Fe2CoNiB4 (Pm), -1% biaxial strain in the (100) plane by DFT (PBEsol) => total magnetic moment per atom 0.14 μB per atom
monoclinic NiFe (C2/m) by WC => total magnetic moment per atom 1.62 μB per atom; vs experiment: NiFe (alloy, Fm-3m): saturation moment per atom = 1.64 μB (magnetic induction)
CoFe (R-3m) by DFT (PBEsol) (remark: doubtful) => total magnetic moment per atom 1.88 μB per atom; vs experiment: CoFe (Pm-3m): net moment = 2.42 μB/atom (at room temperature, by vibrating sample magnetometry, on an annealed powder)
Ni2H (R-3m), spins ferromagnetic by r2SCAN meta-GGA => total magnetic moment per atom 0.25 μB per atom
Cr2GeO4F2 (Pnma), on the lattice of V2GeO4F2 by DFT (PBEsol) => total magnetic moment per atom 0.67 μB per atom
tetragonal Ta4MoWCo2 (P4/mmm), +0.75% equibiaxial strain in (110) by DFT (PBE) => total magnetic moment per atom 0.26 μB per atom
rhombohedral manganese sulfide (R-3m), -2.4% equibiaxial strain in (0001) by PBE+U => total magnetic moment per atom 0.00 μB per atom
rhombohedral FePO3 (R3m) by LAK => total magnetic moment per atom 0.00 μB per atom
Li2ZrMn3O8 (Cc) by PBE+U => total magnetic moment per atom 0.00 μB per atom
La4Mn3FeSi4 (Pmm2) by DFT (PBEsol) => total magnetic moment per atom 0.44 μB per atom
tetragonal PbFeF4 (I4/mcm) by PBE+U => total magnetic moment per atom 0.67 μB per atom
rhombohedral Co3NiCu (R3m), -1.6% axial strain in the [0001] direction by DFT (PBE) => total magnetic moment per atom 1.09 μB per atom
tetragonal copper iron selenide (P-42m) by r2SCAN meta-GGA (remark: not the ground state) => total magnetic moment per atom 0.97 μB per atom
tetragonal CoZnTe2 (P-4m2) by BLYP => total magnetic moment per atom 0.00 μB per atom
cubic CoFeGa4O8 (F-43m), at 9 GPa by DFT (PBEsol) => total magnetic moment per atom 0.50 μB per atom
BaVSe3 (P63/mmc), spins alternating (0001) planes by optB88-vdW => total magnetic moment per atom 0.00 μB per atom
VSnS4, sheet, -1% biaxial strain in its plane by r2SCAN meta-GGA => total magnetic moment per atom 0.16 μB per atom
NiPdSi (F-43m), on the lattice of PtPdSi by SCAN => total magnetic moment per atom 0.09 μB per atom
orthorhombic Cu2Ga2HfSnO8 (Imm2), using the Cu2In2HfSnO8 cell parameters by MS2 => total magnetic moment per atom 0.05 μB per atom
tetragonal Pb2RuNbO6 (P4/mmm) by PW91 => total magnetic moment per atom 0.11 μB per atom
hexagonal MnCuP (P-62m) by rev-vdW-DF2 => total magnetic moment per atom 0.82 μB per atom
beta-MnNi, +2.4% equibiaxial strain in (110) by DFT (PBE) (remark: not the ground state) => total magnetic moment per atom 0.00 μB per atom
orthorhombic CrNbS4 (Cmmm), -1.5% equibiaxial strain in (001) by DFT (PBEsol) => total magnetic moment per atom 0.41 μB per atom
hexagonal Ni3Pd (P-6m2) by revPBE => total magnetic moment per atom 0.57 μB per atom; vs experiment: Ni0.75Pd0.25 (alloy, Fm-3m): saturation moment per atom = 0.59 μB